Simulation summary

Task: estimate the LAK result for Mg2Co3Fe3C2 (magnesium cobalt iron carbide) (space group P-4m2).
Answer: density of states within about 0.2 eV of the Fermi energy 0.630 states/eV per atom, spin polarization near EF -44.82 % and highest spin moment of any atom 2.660 μB

Task: estimate the GGA-PBE result for ZrTa2W3C6 (zirconium tantalum tungsten carbide) (space group Cm).
Answer: unit-cell parameter a 16.38 Å, b lattice parameter 3.146 Å, unit cell dimension c 5.479 Å, volumetric mass density 13.39 g/cm3, average distance from each atom to its closest neighbor 2.170 Å and interaxial angle β in the conventional cell 109.0 deg

Q: What does r²SCAN give for CsInMn2F10 (space group Pmma)?
A: The net spin moment is 0.57 μ_B/atom.

Q: What does GGA-PBE give for aluminum oxide (Al2O3) (space group Pnnm) (under 8 GPa pressure)?
A: The electron band mass is 0.40 mₑ.

Task: estimate the PBE+D3 result for wurtzite gallium nitride.
Answer: average volume per atom 11.7 Å3/atom
Experimentally, GaN (P63mc) has a volume of 11.52 Å³/atom (diffraction).

Task: estimate the GGA-PBEsol result for ordered Ga0.25Al0.75Sb (space group Amm2).
Answer: calculated minimum direct energy gap 0.465 eV

Task: estimate the r²SCAN result for Nb3TiCN3 (space group P4/mmm) (+2% (001) biaxial strain).
Answer: average volume per atom 10.9 Å3/atom

Q: What does GGA-PBEsol give for ScGaO3 (space group Pnma)?
A: The average volume per atom is 10.0 Å3/atom.

Task: estimate the GGA-PBEsol result for Ba2RuTaO6 (barium ruthenium tantalum oxide) (space group Fm-3m) (remark: without LO-TO splitting).
Answer: highest optical phonon frequency at Γ 777 cm-1

Task: estimate the SevenNet-0 (machine-learned potential) result for ordered CaS0.5Se0.5 (space group P-6m2).
Answer: average volume per atom 30.8 Å3/atom

Task: estimate the WC result for a 2D slab of Sn2Zr2SSe7 (uniaxially strained in-plane by +2.4%, normal to a shortest lattice vector, remaining dimensions unchanged).
Answer: density of states within about 0.2 eV of the Fermi energy 0.195 states/eV per atom

Task: estimate the HSE06@PBE result for a sheet of In8Te2Se5S.
Answer: ionization potential (IP) 6.19 eV

Task: estimate the r2SCAN+rVV10 result for Sn3PtSe8 (space group P-3m1).
Answer: unit-cell parameter a 3.801 Å, unit cell dimension c 24.06 Å, volumetric mass density 6.524 g/cm3, average distance from each atom to its closest neighbor 2.665 Å, shortest Sn–X distance (X in the first shell) 2.708 Å and longest Sn–neighbour distance in the first coordination sphere 2.710 Å

Task: estimate the GGA-PBEsol result for the Zn-Ag compound Zn3Ag5 (space group Pm).
Answer: density of states within about 0.2 eV of the Fermi energy 0.275 states/eV per atom

Q: What does SCAN give for Hg2B (mercury boride) (space group P42/mnm) (remark: doubtful: it includes the strain energy of another functional's geometry)?
A: The enthalpy of formation is 0.80 eV/atom.

Task: estimate the GGA-PBE result for RuTiS4 (ruthenium titanium sulfide) (space group Cmmm) (under 10 GPa pressure).
Answer: density of states within about 0.2 eV of the Fermi energy 0.601 states/eV per atom